optB88-vdW predicts that BaGe3Pd (100) (I4mm, No. 107) (t_film = 6.8 Å) (remark: doubtful: it includes the strain energy of another functional's geometry) has a surface formation energy of 0.80 J/m².
PET-OMat-S (machine-learned potential) gives AlCuTe2 (I-42d, No. 122) an average volume per atom of 28.0 Å^3/atom.
DFT-HSE06 predicts that neutral Cu on the As site in AsCaCu (I41md, No. 109) (30-atom simulation cell) has a density of states N(E) averaged over approximately E_F ± 0.4 eV of 0.257 states/eV per atom.
B3PW91 predicts that GeH2S (Cm, No. 8) has a theoretical largest E_g near the Fermi energy of 3.524 eV and a theoretical E_gap (HOMO-LUMO) of 3.524 eV.
r2SCAN+SOC gives Al3Ca3PtSn2 (P-62m, No. 189) (remark: doubtful: it includes the strain energy of another functional's geometry) a formation energy per atom of -0.73 eV per atom.
DFT-PBEsol predicts that As2La (001) (P21/c, No. 14) (t_film = 20.3 Å) has a surface formation energy of 1.03 J/m².
DFT-PBEsol predicts that a Bi substitutional on Cu in Cu6MnO8 (I4/mmm, No. 139) (1 out of 12) (remark: doubtful) has an energy of substitution of 0.00 eV.
EAM (force field) predicts that Ni4Cu (C2/m) has a bulk elastic modulus of 170 GPa.
PBEsol+DMFT gives FeIr2Rh (110) (Pmm2, No. 25) (t_film = 8.7 Å) (remark: not the ground state) a max. long-lived d moment (PM state) of 2.456 μB and a largest instantaneous d-shell magnetic moment of 2.754 μB.
AM05 gives a Mn substitutional on Co in Al4CoNi2Pt (P4mm, No. 99) (1 out of 4) (remark: doubtful) a total spin moment per cell of 0.031 μB and a highest spin magnetic moment among all atomic sites of 0.031 μB.
MACE-MPA-0 (machine-learned potential) gives a neutral Se vacancy (site 4 of 4) in pseudo-hollandite Cr5Se8Tl (supercell size: 28 atoms, reference: pure elements) a formation energy E_f of 1.94 eV.
DFT-PBEsol predicts that Ge4LaSr (I-4m2, No. 119) has a minimum optical phonon frequency ω_min at the Γ point (imaginary modes negative) of 39.91 cm^-1.
DFT-PBEsol gives ordered CaZn0.5Cd0.5As0.75P0.25 (Pm, No. 6) an average volume per atom of 23.3 Å^3/atom.
N12 predicts that Y substituting for Gd in GdVO4 (I41/amd) (1 in 6) (remark: doubtful: it includes the strain energy of another functional's geometry) has an energy of substitution of -0.22 eV.
DFT-r2SCAN gives AgI2Tl (I4/mcm, No. 140) a lattice parameter along the a axis of 8.416 angstrom and a c-axis length of 7.769 angstrom. Experimentally, it has a = 8.34, c = 7.66 Å (diffraction).
r2SCAN+rVV10+SOC predicts that the (001) surface of La2PtN2 (I4/mmm) (12.6 Å film) has a WF of 2.41 eV.